DFT results

C2GeSi3 [#9], (010)-oriented surface, 5.1-Å-thick slab | HSE06 | computed E_gap 0.0 eV
NaCl-type HK, (110)-oriented surface, 11.9-Å-thick slab | HSE06 | computed E_gap 3.3 eV
As4GaIn4N [#44] | HSE06 (remark: doubtful: the step to a band edge, which was taken from another method's bands, may not hold here) | computed E_gap 0.0 eV
indium aluminum arsenide (InAl3As4) [#121] | HSE06@PBE | computed E_gap 2.1 eV
SnSi2 [I4/mmm] | PW91+SOC | computed E_gap 0.0 eV
magnesium zinc selenide (MgZnSe2) [#156], (11-20)-oriented surface, 6.2-Å-thick slab | HSE06@PBE | computed E_gap 3.4 eV
wurtzite AlP, (10-10)-oriented surface, 10.1-Å-thick slab | HSE06 | computed E_gap 2.6 eV [experimental value: bulk AlP (zincblende, F-43m): band gap = 2.45 eV (298 K, indirect)]
Mo2S7SeW2 [#6], atomically thin sheet, N = 2 layers | PBE0@PBE | computed E_gap 2.4 eV
PTe2TiZr [#12], atomically thin sheet, N = 2 layers | optB88-vdW | computed E_gap 0.0 eV
keatite (O2Si) | WC | computed E_gap 5.8 eV [experimental value: O2Si (phase not stated): band gap = 9.0 eV (300 K)]
potassium palladium oxide (K2PdO2) [#71] | PBEsol | computed E_gap 1.3 eV
Cr-Mo compound CrMo3 [#225] | PBE | computed E_gap 0.0 eV
zinc gallium sulfide (ZnGa2S4), (101)-cut slab, around 9 Å in thickness, indices relative to the ordered structure's axes | HSE06@PBE | computed E_gap 3.2 eV
cubic Cl3CsPb [#221] | HSE06 | computed E_gap 2.9 eV
Ba-Ca compound BaCa [#221], (110)-oriented surface, 19.6-Å-thick slab | PBEsol | computed E_gap 0.0 eV
hcp La [#194], (0001)-oriented surface, 8.9-Å-thick slab | rev-vdW-DF2 | computed E_gap 0.0 eV [experimental value: bulk La (phase not stated): band gap = 0 eV (a metal, no gap)]
iron antimonide (FeSb2), (010)-cut slab, thickness ~13 Å, P replacing the outermost Sb atoms | LDA | computed E_gap 0.0 eV
rock-salt PbSe [#225], (110)-oriented surface, 8.8-Å-thick slab | HSE06 | computed E_gap 1.8 eV [experimental value: bulk PbSe (rocksalt, Fm-3m): band gap = 0.26 eV (direct)]
AlGa2In3S3Se3 [#8], atomically thin sheet, 1L | PBEsol+D3 | computed E_gap 1.4 eV
LaCd, (110) film, about 11 Å thick | AM05 | computed E_gap 0.0 eV
2H-Te2W [#194], atomically thin sheet, N = 3 layers | HSE06@PBE | computed E_gap 1.3 eV [experimental value: Te2W (1T' monolayer, Pmn21): band gap = 0.06 eV (monolayer, film, doped, ARPES)]
Au-Ag-In compound Au3AgIn [#156], (11-20)-oriented surface, 6.9-Å-thick slab | PBE | computed E_gap 0.0 eV
GeSi [#51] | HSEsol | computed E_gap 0.9 eV [experimental value: Si0.5Ge0.5 (alloy, amorphous): optical gap = 1.45 eV (film, hydrogenated a-Si,Ge:H, about 50 at.% Ge, glow discharge, Tauc plot)]
chalcopyrite GeP2Zn [#122] | PBE0 | computed E_gap 2.5 eV [experimental value: band gap = 2.2 eV]